DFT results

Compound & Space group & Theory & Volume [Å³/atom] & lab value \\
\hline
Hg3GaF6 & R-3m, #166 & r2SCAN+rVV10 & 17.4 & - \\
Al7BN8 & Cm & DFT-r2SCAN & 9.8 & - \\
KSc2V4Si8O24 & C2/m, #12 & DFT-r2SCAN & 12.2 & - \\
Sr2HgTiV2O10 & P-1, #2 & B3LYP & 14.7 & - \\
Mg15BeSn16P32 & P-4, #81 & r2SCANh & 24.5 & - \\
LuHf2Ta4N8 & P2/m, #10 & DFT-PBEsol & 11.7 & - \\
CsNbTeO6 & P4122, #91 & DFT-HSE06 & 15.2 & - \\
Li2CdGeO4 & Pmn21, #31 & DFT-HSE06 & 11.7 & volume = 11.65 Å³/atom (diffraction) \\
ZnGa2GeAs4 & I-42m, #121 & r2SCAN+rVV10 & 22.4 & - \\
NaPbVO5 & C2/c, #15 & r2SCAN+U & 14.0 & - \\
cesium metazirconate & Cmme, #67 & r2SCAN+rVV10 & 25.5 & - \\
Li2MgSnSe4 & P212121, #19 & r2SCAN+rVV10 & 26.1 & - \\